Computed values

LDA run on fluorite-type Al2Cu (Fm-3m, no. 225), (111) surface plane, 9.9 Å film finished: theoretical band gap = 0.00 eV [measured: bulk Al2Cu (Al2Cu type, I4/mcm): band gap 0 eV (a metal, no gap)]
WC run on alpha-quartz germania finished: theoretical band gap = 3.41 eV [measured: band gap 6.6 eV (hexagonal, quartz type)]
LAK run on cubic zinc sulphide, (110) surface plane, 7.7 Å film finished: theoretical band gap = 3.27 eV [measured: bulk ZnS (zinc blende, F-43m): band gap 3.7 eV]
HSE06@PBE run on fergusonite YNbO4 (C2/c) finished: theoretical band gap = 5.57 eV [measured: band gap 4.55 eV (monoclinic fergusonite, powder, UV-vis diffuse reflectance)]
PBEsol run on hexagonal close-packed ruthenium, (10-10) surface plane, 9.3 Å film finished: theoretical band gap = 0.00 eV [measured: bulk Ru (P63/mmc): band gap 0 eV (a metal, no gap)]
PBEsol run on 1T-tin disulfide, isolated sheet, 2 layers finished: theoretical band gap = 1.43 eV [measured: SnS2 (P-3m1): band gap 2.27 eV (monolayer)]
LDA run on yttrium scandium aluminum nitride YScAlN3 (P3m1, no. 156) finished: theoretical band gap = 0.19 eV
LDA run on RbAsO3 (Pm-3m, no. 221) finished: theoretical band gap = 0.00 eV
HSEsol run on MgSc2N2F2 (F-43m, no. 216) finished: theoretical band gap = 3.22 eV
r2SCAN+rVV10 run on GeSi2C2Sn (Cm, no. 8), (010) surface plane, 6.9 Å film finished: theoretical band gap = 0.35 eV
PBE run on cubic potassium fluorosilicate, (110) surface plane, 5.8 Å film finished: theoretical band gap = 6.66 eV [measured: bulk K2SiF6 (Fm-3m): optical gap 9.6 eV (powder, 7.3 K, exciton peak in synchrotron VUV luminescence excitation spectrum)]
PBE run on gallium aluminum antimonide Ga3Al5Sb8 (Cm, no. 8) finished: theoretical band gap = 0.32 eV